Computed values

Rh₄Zn₃Sb in Im-3m by r2SCAN meta-GGA -> volume 14.2 Å³ per atom
K₄CdAs₂ in R-3m by r2SCAN meta-GGA -> LTC in the direction of easiest heat flow at 300 K from the phonon Boltzmann equation at the r2SCAN level 1.15 W/(m K)
corundum-type Mg₄Ta₂O₉ in P-3c1 by r2SCAN+rVV10 -> volume 10.7 Å³ per atom [lab value: volume 10.82 Å³/atom (diffraction)]
Nb₃Mo₃AlSn in Pmm2 by r2SCAN+rVV10 -> volume 16.8 Å³ per atom
Li2CdI4 in I-42m by r2SCAN+rVV10 -> total magnetic moment per atom 0.00 Bohr magnetons per atom
TeSe in P1 by HSE06 hybrid DFT -> computed bandgap energy 1.02 eV [lab value: Se0.5Te0.5 (alloy, P3121): optical gap 0.75 eV (approximate, nominal composition, optical absorption)]
In₂TeO₆ in P321 by HSE06, of the electrons alone, at long wavelengths -> birefringence Δn 0.050, refractive index 1.943
scheelite-type CaMoO₄ by r2SCAN with independent particles and HSE06's gap, at long wavelengths -> independent-particle birefringence Δn in the long-wavelength limit 0.058, long-wavelength refractive index (IPA) 2.03 [lab value: size of the birefringence 0.011 (powellite, at 589 nm), refractive index 1.974 (powellite, tetragonal, at 589 nm)]
Sr₂H₂Te in I4/mmm by optB86b-vdW -> crystallographic density D_x 4.58 g/cm³, formation energy with respect to competing phases -5 meV per atom
Sr6BiAl(BO3)6 in R-3, (4-3-11) surface by r2SCAN meta-GGA -> surface energy 1.06 J/m2
Ti₆IrGa(221) slab in Pm-3 by DFT-LDA -> surface energy 2.38 J/m2
Mn5CrO8 in C2/m, temperature: 300, mass of: O, mass: 55.0 by Boltzmann equation in r2SCAN, with O's mass set to 55 (remark: without scattering by spins) -> phonon thermal conductivity along the b axis at T = 300 K from r²SCAN Boltzmann transport calculations with the mass of one atomic species modified 8.73 W/(m K), κ_ph ∥ c (300 K, phonon BTE, DFT-r2SCAN, modified mass for one element) 9.54 W/(m K)
Pb₂Ti₃O₈ in Cm by r2SCAN, of the electrons alone, at long wavelengths -> birefringence Δn 0.099, refractive index 2.522
SrPtZn in Pnma, (101) surface by r2SCAN meta-GGA -> E_vac − E_F 2.39 eV
RuZn₅ in Immm by r2SCAN meta-GGA -> plasma energy ħω_p (r2SCAN) 4.34 eV, r2SCAN resistivity of a square wire of width 8 nm at 300 K 25.5 micro-ohm cm, phonon contribution to the resistivity at 77 K (Ziman formula, r2SCAN meta-GGA) 3.82 micro-ohm cm, Drude momentum relaxation time at T = 300 K calculated with r²SCAN 11.6 fs, phonon-limited (1/ρ)(dρ/dT) at T = 300 K from r2SCAN 0.355 % per K, electrical resistivity anisotropy ratio (max/min) 3.48
HgCd4Te5 in R3m by r2SCAN+rVV10 -> lattice thermal conductivity κ_a at 300 K from r2SCAN BTE calculations 1.46 W/(m K), lattice thermal cond. κ_latt ∥ b (T = 300 K, r2SCAN, Boltzmann eq.) 1.46 W/(m K), c-axis lattice thermal conductivity at 300 K from the Boltzmann transport equation with r2SCAN 0.99 W/(m K), Λ_50 at 300 K (phonon BTE, r2SCAN) 22.1 nm, κ_L (avg., isotopically pure, 300 K, r2SCAN-BTE) 1.31 W/(m K), four-phonon scattering fraction for heat-carrying modes at 300 K from the Boltzmann transport equation with r2SCAN 39.1 %
Ag₂BeSiTe₄ in I-4 by r2SCAN meta-GGA -> r2SCAN electron-phonon coupling constant λ at a doping of 0.1 holes per atom 0.49, logarithmic average frequency of the Eliashberg function α²F(ω) from r2SCAN with 0.1 doped holes per atom 7.9 meV, T_c (anisotropic, r2SCAN, 0.1 holes/atom) 0.9 K, superconducting critical temperature T_c at a hole concentration of 0.1 per atom in r2SCAN 0.8 K
SnWO₄ in Pnna by a fit to the RPA's screening (on r2SCAN's bands) -> screening parameter μ 1.32 Å⁻¹
Ca2V3O8 in C2/m by r2SCAN meta-GGA -> crystallographic density D_x 3.85 g/cm³, formation energy with respect to competing phases 31 meV per atom, cohesive energy 6.07 eV/atom
La₆HfO₁₂(0001) slab in R-3 by r2SCAN meta-GGA -> surface energy 0.66 J/m2
TlTiSbO₆ in P312 by DD-r2SCANH with spin-orbit coupling -> computed bandgap energy 3.58 eV
chalcopyrite MgSnAs₂ by r2SCAN meta-GGA -> Debye sound velocity 2.64 km/s, max. P-wave velocity V_P over all directions 4.74 km/s, minimum acoustic velocity v_min over all propagation directions 1.87 km/s, Z_ac (polycrystalline) 19.5 MRayl, amorphous limit of the lattice thermal conductivity at 300 K from the Cahill model 0.53 W/(m K)
SiTeS in P-1 by r2SCAN meta-GGA -> electron effective mass in the lightest direction 0.39 m0, m*_e along the heaviest axis 2.89 m0, energy separation to the next conduction band at the CBM 1.78 eV, minimum CB to CB+1 separation ΔE_min around the CBM 1.32 eV, energy separation between the CBM and the opposite-spin conduction band edge 0.00 eV, m_h* along the lightest direction 1.05 m0
LaZnSn(10-14) slab in P6₃/mmc by r2SCAN+rVV10 -> surface energy 1.09 J/m2